Computed values

DFT-PBEsol run on TiNbO4 in Cmmm finished: lattice parameter along the a axis = 6.623 Å, unit-cell parameter b = 6.761 Å, unit-cell edge length c = 2.953 Å, theoretical density = 5.143 g/cm^3, mean NN distance = 1.981 Å
DFT-PBEsol run on SnSi4C5 in P3m1 finished: lattice parameter along the a axis = 3.175 Å, unit-cell edge length c = 13.07 Å, theoretical density = 4.238 g/cm^3, mean NN distance = 1.903 Å, minimum first-shell distance around C = 1.845 Å, maximum first-shell C–neighbour separation r_max = 2.050 Å
DFT-r2SCAN run on GeSi7 in C2/m finished: lattice parameter along the a axis = 25.33 Å, unit-cell parameter b = 3.866 Å, unit-cell edge length c = 6.691 Å, theoretical density = 2.739 g/cm^3, mean NN distance = 2.357 Å, β angle of the conventional unit cell = 95.03 degrees
DFT-PBE run on Zr3Ti4N7 in Immm finished: lattice parameter along the a axis = 3.114 Å, unit-cell parameter b = 4.430 Å, unit-cell edge length c = 21.85 Å, theoretical density = 6.207 g/cm^3, mean NN distance = 2.158 Å, minimum first-shell distance around Ti = 2.114 Å
DFT-PBEsol run on TiNi4As2 in P42/mnm, -1.5% uniaxial strain along [110] finished: lattice parameter along the a axis = 6.827 Å, unit-cell edge length c = 3.738 Å, theoretical density = 8.245 g/cm^3, mean NN distance = 2.358 Å, minimum first-shell distance around Ni = 2.289 Å, maximum first-shell Ni–neighbour separation r_max = 2.560 Å
DFT-PBE run on Hg4SeTe3 in P-43m, -2.4% uniaxial strain along [111] finished: lattice parameter along the a axis = 6.541 Å, theoretical density = 7.507 g/cm^3, mean NN distance = 2.784 Å, minimum first-shell distance around Se = 2.740 Å, average strain perpendicular to the loading direction = 0.692 %
DFT-PBE run on CuAu-ordered GaAlAs2, -1% biaxial strain in the (001) plane finished: lattice parameter along the a axis = 4.022 Å, unit-cell edge length c = 5.783 Å, theoretical density = 4.377 g/cm^3, mean NN distance = 2.474 Å, minimum first-shell distance around As = 2.472 Å, maximum first-shell As–neighbour separation r_max = 2.481 Å
PBE+D3(BJ) run on orthorhombic SiS2 in Ibam, at 8 GPa finished: lattice parameter along the a axis = 5.123 Å, unit-cell parameter b = 8.039 Å, unit-cell edge length c = 5.352 Å, theoretical density = 2.779 g/cm^3, mean NN distance = 2.113 Å, minimum first-shell distance around Si = 2.113 Å; vs experimental value: SiS2 (Ibam): a = 5.564 Å (structure determination, on the paper's own axes); SiS2 (Ibam) at ambient pressure: density = 2020 kg/m³ (298 K)